Calculated properties

formula & symmetry & case & theory & remark & result & experiment \\
\hline
C3 Cr6 Ga1 Li1 Mg1 & P312 & - & r2SCAN & - & modulus of rigidity (G) 63 GPa; E-modulus 157 GPa & - \\
Fe1 O1 & C2/c & - & r²SCAN+U & - & maximal altermagnetic spin-splitting energy 0.24 eV; average altermagnetic spin splitting 0.037 eV; altermagnetic (AM) stabilisation energy ΔE = min(E_non-AM) − min(EAM) 4.8 meV per magnetic atom & - \\
Cl4 Cu2 F1 K1 & P-1 & - & r2SCAN & - & largest atomic magnetic moment 0.61 Bohr magnetons; saturation magnetic polarisation Js 0.00 T; energy advantage of parallel spin alignment over the best alternative arrangement -6 meV per magnetic atom & - \\
Ag2 Mn1 S1 Se3 & Pc & - & r²SCAN+rVV10 & - & largest atomic magnetic moment 4.15 Bohr magnetons; saturation magnetic polarisation Js 0.00 T; absolute value of the spin polarization at EF 0.00 %; energy advantage of parallel spin alignment over the best alternative arrangement -153 meV per magnetic atom & - \\
La1 Na3 O12 Os2 Si2 & Pn-3 & - & r²SCAN, by a search for non-collinear orders & - & net magnetic moment (non-collinear calculation) 0.00 μB per formula unit & - \\
ReFeNi2 & P-1 & - & r2SCAN & the magnetic order is undecided & net spin moment 1.04 Bohr magnetons per atom & - \\
Mo1 N5 W2 & Pc & - & r2SCAN & - & E_f -0.46 eV per atom & - \\
orthorhombic Bi2Se3 & - & - & r²SCAN+D4 & - & bulk modulus K 28 GPa & Bi2Se3 (rhombohedral tetradymite, R-3m): bulk modulus = 53 GPa (300 K, high-pressure powder XRD) \\
B2 Ge1 Se5 & C2/c & - & r²SCAN+rVV10 & - & calculated smallest valence-to-conduction band separation at the same k-point 1.81 eV & - \\
Cu3Sn2O5 & P21/c & - & r²SCAN+rVV10 & - & largest atomic magnetic moment 0.60 Bohr magnetons; saturation magnetic polarisation Js 0.00 T; absolute value of the spin polarization at EF 0.00 %; energy advantage of parallel spin alignment over the best alternative arrangement -42 meV per magnetic atom & - \\
post-perovskite Al2O3 & - & - & r2SCAN & - & volume 8.2 Å^3/atom & Al2O3 (R-3c): volume = 8.47 Å³/atom (diffraction) \\
Co1 Y1 & Pnma & double counting: fixed, bands: pbesol, kelvin: 600 & PBEsol+DMFT at 600 K with a fixed double counting & - & magnetic-ion contribution to the states at the poorer edge of the DMFT gap (0 if there is no gap or a wide band sets it) 0.00 % & - \\
V6SiC3 & P21/m & - & r²SCAN+DMFT at 600 K with a fixed double counting, paramagnetic & - & energy gap from paramagnetic DMFT 0.0 eV; effective mass enhancement from dynamical mean-field theory 1.20; instantaneous local moment from dynamical mean-field theory 1.78 Bohr magnetons; long-lived local magnetic moment (DMFT) 0.12 Bohr magnetons & - \\
Zn2P2S6 & C2/m & - & r²SCAN+rVV10 & - & net spin moment 0.00 Bohr magnetons per atom & - \\
kagome FeSn & - & - & r2SCAN & - & largest atomic magnetic moment 2.60 Bohr magnetons; saturation magnetic polarisation Js 0.76 T; absolute value of the spin polarization at EF 7 %; energy advantage of parallel spin alignment over the best alternative arrangement 12 meV per magnetic atom & ordered moment = 1.5 μB (hexagonal, for Fe, neutron diffraction) \\
B2 Bi1 Ca1 Fe1 O7 & Cmm2 & - & r2SCAN & - & E_f -2.30 eV per atom & - \\
SrAl2S4 & I422 & - & r2SCAN & - & volume 23.6 Å^3/atom & - \\
Mn2 N1 Ti4 (331) surface & Fd-3m & - & r2SCAN & - & surface formation energy 2.11 J/m2 & - \\
Bi4 Co2 O9 & P1 & - & r2SCAN & - & net spin moment 0.00 Bohr magnetons per atom & - \\
Sc2TaS5 & P-1 & - & r²SCAN+rVV10 & - & volume 20.7 Å^3/atom & - \\
Co8 Cs1 F8 Li1 Mg3 O40 Si16 & C2 & - & r²SCAN+U+rVV10 & - & bulk modulus K 53 GPa & - \\
B11 P1 Si2 & Cmc2_1 & - & r2SCAN & - & volume 10.3 Å^3/atom & - \\
Mg1 N1 Sc1 & P4_2/mmc & - & r2SCAN & - & net spin moment 0.00 Bohr magnetons per atom & - \\
B1 Ni1 Sb2 & P2/m & - & r²SCAN+rVV10 & - & crystallographic density Dx 7.16 g/cm³; energy relative to competing phases 146 meV/atom; atomization energy per atom 4.21 eV per atom; density of states at the Fermi level 0.31 per eV per atom & - \\